Simulation summary

Crystal  Symmetry  System  Functional  Remark  Result  measured
tetragonal RhCs2ClBr5  I4mm  -  HSE06  -  highest spin moment of any atom 0.721 μB  -
Ba2LaRuO6  R-3  +0.75% biaxial strain in the (0001) plane  HSE06  not the ground state  highest spin moment of any atom 1.891 μB; strain energy per atom 1.045 meV per atom; average in-plane stress (tensile positive) 1.451 GPa  unstrained Ba2LaRuO6 (P-1): ordered moment = 1.96 μB (powder, for Ru, neutron diffraction)
BaSrCrTaO6  F-43m  at 8 GPa  HSE12  not the ground state  highest spin moment of any atom 2.557 μB  -
rhombohedral FeLuO3  R-3c  -  HSE06  -  highest spin moment of any atom 4.187 μB  FeLuO3 (P63cm): ordered moment = 2.84 μB (for Fe, at 6 K, by neutron diffraction, on a bulk sol-gel sample)
orthorhombic nickel carbodiimide  Cmcm  -  r²SCAN-L  -  highest spin moment of any atom 1.306 μB  -
orthorhombic PtNiRu2O8  Immm  -  HSE06  -  highest spin moment of any atom 1.717 μB  -
alpha-oxygen  C2/m  pressure: 1.5 GPa  sX-LDA  -  highest spin moment of any atom 0.888 μB  -
monoclinic nickel niobate  C2/m  -  RS-DDH  -  highest spin moment of any atom 1.748 μB  -
monoclinic AlCuCsF6  C2  -  HSE06  -  highest spin moment of any atom 0.848 μB  -
rhombohedral MgMnC2O6  R-3  -  HSE06  -  highest spin moment of any atom 4.510 μB  -
orthorhombic Zn2CuMgO4  Pmm2  -  HSE06  -  highest spin moment of any atom 0.717 μB  -
tetragonal MnCu2SiSe4  I-42m  -0.8% equibiaxial strain in (001)  M06-SX  -  highest spin moment of any atom 4.543 μB  -
TmBi2O4Br  P4/mmm  +0.75% biaxial strain in the (001) plane  PBEsol+U+SOC  -  highest spin moment of any atom 1.319 μB; maximum on-site orbital magnetic moment (absolute value) 1.710 μB  -
cubic manganese hexafluorotitanate  Fm-3m  -  LAK  -  highest spin moment of any atom 4.614 μB  -
orthorhombic VK2I3F  Immm  -  MS1  -  highest spin moment of any atom 2.673 μB  -
ZrNb2ReS8  P3m1  -0.8% biaxial strain in the (0001) plane  HISS  -  highest spin moment of any atom 0.659 μB  -
rhombohedral rubidium hexafluoroiridate(V)  R-3m  constrained to the KIrF6 lattice  LAK  -  highest spin moment of any atom 1.401 μB  -
rhombohedral CoTlF6  R-3  -  r²SCAN  -  highest spin moment of any atom 3.192 μB  -
rhombohedral NdCsO2  R-3m  -  vdW-DF2  doubtful: the run may have ended in a false, metastable or unconverged electronic or spin state  highest spin moment of any atom 2.899 μB  -
orthorhombic FeLiF4  Cmmm  ε_[100] = +1.6%, uniaxial  LDA+U  -  highest spin moment of any atom 4.225 μB  -
cubic FeLaF6  Fm-3m  +0.8% equibiaxial strain in (110)  SCAN  -  highest spin moment of any atom 4.307 μB  -
orthorhombic CuSiSO2  Pmc2_1  pressure: 4 GPa  HSE06+D3(BJ)  doubtful: it relaxed to a cell whose proportions differ from the given one's by over 8%  highest spin moment of any atom 0.563 μB  -
La2InFeO6  R-3  on the lattice of La2GaFeO6  HSE06  -  highest spin moment of any atom 4.116 μB  -
tetragonal MoSrF6  I4/m  -  HSE06  -  highest spin moment of any atom 1.740 μB  -
rhombohedral AgFeBa2  R3m  constrained to the Ba2FeLi lattice  HSE06  -  highest spin moment of any atom 3.389 μB  -
orthorhombic Ir2RuVO8  Immm  -  HSE12s  doubtful  highest spin moment of any atom 1.070 μB  -
cubic NiIrBa2O6  Fm-3m  +2% equibiaxial strain in (001)  r²SCAN  -  highest spin moment of any atom 1.755 μB  -
hexagonal CuGdO2  P6_3/mmc  pressure: 3 GPa  r²SCAN  -  highest spin moment of any atom 6.909 μB  -
rhombohedral Bi2AuRuO6  R3  -  r²SCAN  -  highest spin moment of any atom 1.610 μB  -
rhombohedral CaMnSe2  R-3m  -  optPBE-vdW  not the ground state  highest spin moment of any atom 4.346 μB  -
monoclinic CuBeF4  P2_1/c  -  MVS  -  highest spin moment of any atom 0.800 μB  -
hexagonal Mn3CoMgO8  P6_3mc  -  LDA  not the ground state  highest spin moment of any atom 2.618 μB  -